| Formula | Space group | System | Functional | Result | measured |
|---|---|---|---|---|---|
| carbon diselenide | P42/mnm, #136 | 1.5 GPa | optB88-vdW | effective mass of electrons 0.74 m_0 | - |
| TaNi2Al3 | P4/mmm, #123 | - | MS0 | density of states N(E) averaged over approximately E_F ± 0.2 eV 0.378 states/eV per atom | - |
| Fe3In | P63/mmc | spins 120° order | LDA | density of states N(E) averaged over approximately E_F ± 0.2 eV 1.469 states/eV per atom; maximum atom-resolved spin moment 1.880 μB; energy referenced to the calculation started from parallel spins 247.8 meV per Fe atom | - |
| PtSTe | F-43m | - | HSE06 | polycrystalline Poisson's ratio ν (Hill average) 0.281; v_L (polycrystal) 3.306 km/s; transverse wave speed c_T in a polycrystalline solid 1.825 km/s; elastic Debye temperature θ_D 207.1 K | - |
| Ni5Si | C2/m | - | r2SCAN | volume 10.5 Å^3/atom | - |
| kyanite (Al2SiO5) | - | (100) in-plane biaxial strain of -1.2% | PET-OMat-S+D3(BJ) (machine-learned potential) | volume 9.1 Å^3/atom | unstrained Al2SiO5 (P-1): volume = 9.13 Å³/atom (diffraction) |
| C4H6Se | C2/c, #15 | - | r2SCAN+D3(BJ) | D_calc 1.841 g/cc; mean NN distance 1.189 Å; unit-cell edge length b 7.431 Å; c 9.700 Å; β (conventional cell) 100.3 °; average first-shell bond length around the Se site 1.764 Å | - |
| Ge13C3 | R3m, #160 | - | r2SCAN | D_calc 5.458 g/cc; mean NN distance 2.208 Å; cell length a 3.744 Å; c 73.68 Å; average C-site bond length (4 nearest neighbors) 2.173 Å | - |
| Mo2Co | I4/mcm, #140 | -1.5% [110] uniaxial strain | r2SCAN | volume 13.8 Å^3/atom | - |
| Ag4Tl4S6TeSe | P1, #1 | +3.6% [001] uniaxial strain | SevenNet-0 (machine-learned potential) | energy difference ΔE with respect to the unstrained lattice 1.732 meV per atom; uniaxial stress (tension positive) 0.514 GPa | - |
| orthorhombic-I zirconia | Pbca, #61 | (001) in-plane biaxial strain of +0.8% | r2SCANh | calculated E_gap 5.06 eV | ZrO2 (phase not stated): band gap = 5.8 eV (gate oxide) |
| Au2CdGeS3Te | Cm | - | MACE-MPA-0 (machine-learned potential) | Voigt–Reuss–Hill shear modulus 6.59 GPa; Young's modulus (Voigt–Reuss–Hill average) 17.78 GPa; polycrystalline Poisson's ratio ν (Hill average) 0.350; v_L (polycrystal) 2.142 km/s; transverse wave speed c_T in a polycrystalline solid 1.030 km/s; elastic Debye temperature θ_D 115.2 K | - |
| CrMoO6 | P4/mmm, #123 | - | r2SCAN | volume 12.7 Å^3/atom | - |
| NiCu6 | C2/m, #12 | -0.75% [010] uniaxial strain | HSE12 | volume 11.7 Å^3/atom | - |
| Cu2ZrO3 | P21/m, #11 | - | r2SCAN+D3(BJ) | E_f -1.92 eV atom⁻¹ | - |
| FrK2Hg3Sb2 | R-3m, #166 | - | PET-MAD-S 1.6 (machine-learned potential) | volume 35.1 Å^3/atom | - |